Calculated properties

| Formula | Symmetry | Case | Method | Remark | Result | experiment |
|---|---|---|---|---|---|---|
| CoNiCu2 | P4mm | -1.2% (001) biaxial strain | DFT-PBEsol | - | net magnetization 0.49 μ_B/atom | - |
| wurtzite GaN | P63mc | -1.5% (11-20) biaxial strain | Stillinger-Weber (force field) | without LO-TO splitting | ω_max(Γ) 882 cm-1 | unstrained GaN (P63mc): highest zone-centre phonon = 692 cm⁻¹ (300 K, inelastic x-ray scattering) |
| AlGa5N6 | P31m | - | SevenNet-l3i5 (machine-learned potential) | - | cell volume per atom 11.5 Å^3/atom | - |
| SrAl2SnO6 | R32 | - | revPBE | doubtful: it includes the strain energy of another functional's geometry | formation energy per atom -2.20 eV per atom | - |
| CdZn3Se2Te2 | Pm | pressure: 1 GPa | r²SCAN+D4 | - | conduction-band effective mass 0.11 m_0 | - |
| chalcopyrite MgSiP2 | - | uniaxial [001] strain of +1.6%, laterally clamped | DFT-PBE | - | harmonic average of the effective mass of holes over crystal directions 0.341 m_0; energy difference ΔE with respect to the unstrained lattice 1.264 meV atom⁻¹; σ_uniaxial (tensile > 0) 1.291 GPa | - |
| CaMn2S3 | P-3m1 | - | DFT-PBEsol | - | near-Fermi-level density of states (DOS, window half-width ≈ 0.2 eV) 0.456 states/eV per atom; spin polarization near the Fermi level 41.85 %; max. atomic spin moment ms 4.112 μB | - |
| orthorhombic La2Ti2O7 | Cmc21 | uniaxial [010] strain of -3.6%, laterally clamped | WC | - | conduction-band effective mass 1.24 m_0 | - |
| CSi3 | R3m | - | DFT-PBEsol | without LO-TO splitting | ω_max(Γ) 706 cm-1 | - |
| Cs2TiCl6 | Fm-3m | - | DFT-PBE | - | theoretical density 2.962 g/cm3; mean NN distance 2.673 Å; unit cell dimension a 10.57 Å; ⟨d⟩ from the Cs site to its 12 NNs 3.747 Å | density = 3.28 g/cm³ (298 K), a = 10.24 Å (K2PtCl6 type (J1_1)) |
| SiO2 | Imma | +1.6% biaxial strain in the (100) plane | DFT-PBE | without LO-TO splitting | ω_max(Γ) 1171 cm-1 | unstrained SiO2 (P42/mnm): highest zone-centre phonon = 966.2 cm⁻¹ (Raman) |
| rocksalt KCl | - | - | DFT-PBE | - | cell volume per atom 32.4 Å^3/atom | volume = 31.15 Å³/atom (diffraction) |
| SnMoSe4 | P2/m | - | DFT-r2SCAN | - | near-Fermi-level density of states (DOS, window half-width ≈ 0.2 eV) 0.496 states/eV per atom | - |
| tetragonal BaTiO3 | P4mm | -1.5% (100) biaxial strain | DFT-PBEsol | doubtful | longest Ti bond length in the first coordination shell 2.135 Å | - |
| CdHgZnS3 | P3m1 | - | DFT-r2SCAN | - | theoretical energy band gap 0.93 eV | - |
| IrNiSi | F-43m | - | DFT-PBE | - | near-Fermi-level density of states (DOS, window half-width ≈ 0.2 eV) 0.879 states/eV per atom; mean Fermi velocity ⟨vF⟩ 3.429 10⁵ m/s | - |
| LaScO3 | P3m1 | - | TPSS | - | theoretical direct band gap 3.873 eV | LaScO3 (Pnma): band gap = 6.0 eV (onset of optical conductivity) |
| Lu3CrPbO8 | Cmcm | - | PBE+U | - | formation energy per atom -3.05 eV per atom | - |
| Hf2CoPt3Si4 | C222 | - | PET-OMat-S (machine-learned potential) | - | lowest Γ-point phonon frequency excluding acoustic modes (imaginary reported as negative) 35.28 cm-1 | - |
| Zr3GeO8 | Pmmm | - | DFT-PBE | - | B0 192 GPa | - |
| cubic NaTaO3 | - | - | PBE0@PBE | - | theoretical direct band gap 5.538 eV | NaTaO3 (perovskite, Pnma): band gap = 3.96 eV |
| NbMoAs4 | Cm | - | SCAN | - | near-Fermi-level density of states (DOS, window half-width ≈ 0.2 eV) 0.470 states/eV per atom | - |
| Y3Sc3InN7 | R3m | uniaxial strain ∥ [0001]: +1.5% | DFT-PBE | - | energy difference ΔE with respect to the unstrained lattice 2.800 meV atom⁻¹; σ_uniaxial (tensile > 0) 4.743 GPa | - |
| Pt6GeSi2 | P-62m | - | PET-OMAD-S (machine-learned potential) | - | C44 84.49 GPa | - |
| InGaN2 | Cm | +2.4% (010) biaxial strain | DFT-PBEsol | - | unit cell dimension a 12.73 Å; lattice parameter b 3.285 Å; c 8.133 Å; theoretical density 6.446 g/cm3; mean NN distance 2.020 Å; min. N–1NN distance 1.965 Å | - |
| Zn6S5Te | P3m1 | - | revPBE | doubtful: the gap is so narrow that the bands may be inverted | conduction-band effective mass 0.15 m_0 | - |
| Ag2NiGeO4 | Pmm2 | +1% (001) biaxial strain | DFT-PBEsol | - | cell volume per atom 11.8 Å^3/atom | - |
| Si3CGe2 | P3m1 | - | r²SCAN+SOC | - | theoretical energy band gap 0.00 eV | - |
| Ba2ZrSnO6 | Fm-3m | - | DFT-PBEsol | - | lowest Γ-point phonon frequency excluding acoustic modes (imaginary reported as negative) 35.76 cm-1; orientationally averaged electronic relative permittivity εr,∞ 4.648; static refractive index n(0) averaged over directions 2.156; birefringence (ne − no) 0.000 | - |
| IrCu2Al3 | Fmm2 | pressure: 3 GPa | DFT-r2SCAN | - | near-Fermi-level density of states (DOS, window half-width ≈ 0.2 eV) 0.298 states/eV per atom | - |
| Mn2P2S3Se3 | Cm | -1% (001) biaxial strain | rev-vdW-DF2 | - | cell volume per atom 21.3 Å^3/atom | - |
| Cs3La3Si2I4 | Cc | - | DFT-PBE | - | unit cell dimension a 10.25 Å; lattice parameter b 14.52 Å; c 15.59 Å; theoretical density 4.140 g/cm3; mean NN distance 3.250 Å; conventional unit cell angle β 107.4 ° | - |